DFT results

formula; space group; system; method; remark; result; expt.
In5Al3P3As5; Pm; -; evGW0@r2SCAN; -; "calculated largest eigenvalue gap in the neighborhood of the Fermi level 1.548 eV; calculated occupied-unoccupied gap 1.548 eV"; -
HfZr3S4Se4; P1; neutral Se monovacancy (site 4 of 4), 24-atom cell; rVV10; doubtful: it relaxed to a cell whose proportions differ from the given one's by over 8%; "calculated largest eigenvalue gap in the neighborhood of the Fermi level 0.244 eV; calculated occupied-unoccupied gap 0.000 eV"; -
double perovskite Ca2FeOsO6; -; neutral Ca on the Fe site, 40-atom cell; HISS; -; "calculated largest eigenvalue gap in the neighborhood of the Fermi level 0.922 eV; calculated occupied-unoccupied gap 0.922 eV; M_tot per cell 26 μB; max. atomic spin moment ms 4.250 μB"; undoped Ca2FeOsO6 (P21/c): band gap = 1.2 eV
ScAuOSe; P21; -; DFT (PBEsol); -; "calculated largest eigenvalue gap in the neighborhood of the Fermi level 1.216 eV; calculated occupied-unoccupied gap 1.216 eV"; -
SrPdBi2O6; R3; -; GW (G0W0 from r2SCAN); -; "calculated largest eigenvalue gap in the neighborhood of the Fermi level 2.068 eV; calculated occupied-unoccupied gap 2.068 eV"; -
InGaSTe; Pm; neutral Ga on the In site (next to 1 In and 3 S), 32-atom cell; DD-RSH-CAM; -; "calculated largest eigenvalue gap in the neighborhood of the Fermi level 1.399 eV; calculated occupied-unoccupied gap 1.399 eV"; -
Cu2SiS3; Cmc21; B substituting for Si, 1 in 6; r2SCAN meta-GGA; -; "calculated largest eigenvalue gap in the neighborhood of the Fermi level 1.581 eV; calculated occupied-unoccupied gap 0.000 eV"; undoped Cu2SiS3 (Cc): band gap = 2.56 eV (powder)
Al12GeP7As2Sb2; P1; close pair; HSE06 hybrid DFT; doubtful; calculated largest eigenvalue gap in the neighborhood of the Fermi level 0.585 eV; -
alpha-AgGaO2; R-3m; V substituting for Ag, 1 in 7; mBJ; -; "calculated largest eigenvalue gap in the neighborhood of the Fermi level 0.709 eV; calculated occupied-unoccupied gap 0.090 eV"; undoped AgGaO2 (3-layer polytype, R-3m): band gap = 2.5 eV (powder, diffuse reflectance)
NaInSe2; R-3m; Pb substituting for In, 1 in 7; HSE06 hybrid DFT; doubtful: a hybrid seldom loses a moment, so this one has probably kept a false state from its start; "calculated largest eigenvalue gap in the neighborhood of the Fermi level 1.329 eV; calculated occupied-unoccupied gap 0.000 eV; M_tot per cell 0.000 μB; max. atomic spin moment ms 0.000 μB"; -
NbW2ReSe8; Imm2; neutral W on the Se site (site 1 of 4), 24-atom cell; rVV10; -; "calculated largest eigenvalue gap in the neighborhood of the Fermi level 0.376 eV; calculated occupied-unoccupied gap 0.000 eV"; -
Ba2Ta2O7; Cmcm; neutral Ba monovacancy (6-fold site), 44-atom cell; HSE06 hybrid DFT; -; "calculated largest eigenvalue gap in the neighborhood of the Fermi level 3.323 eV; calculated occupied-unoccupied gap 0.000 eV; M_tot per cell 2 μB; max. atomic spin moment ms 0.381 μB"; -
Na2TlSbI6; R3; -; optPBE-vdW; -; "calculated largest eigenvalue gap in the neighborhood of the Fermi level 1.917 eV; calculated occupied-unoccupied gap 1.917 eV"; -
HfZr2TiO8; P-42m; neutral interstitial Li atom, 24-atom cell; r2SCAN+rVV10; -; "calculated largest eigenvalue gap in the neighborhood of the Fermi level 3.274 eV; calculated occupied-unoccupied gap 0.000 eV"; -
Rb2CoS2; Ibam; Sr substituting for Rb, 1 in 12; HSE06 hybrid DFT; not the ground state; "calculated largest eigenvalue gap in the neighborhood of the Fermi level 1.577 eV; calculated occupied-unoccupied gap 1.577 eV; M_tot per cell 17 μB; max. atomic spin moment ms 2.592 μB"; -
alpha-MoO3; Pnma; Au substituting for Mo, 12.5% Au; MVS; -; "calculated largest eigenvalue gap in the neighborhood of the Fermi level 0.769 eV; calculated occupied-unoccupied gap 0.769 eV"; undoped MoO3 (orthorhombic alpha-MoO3, Pnma): band gap = 3.2 eV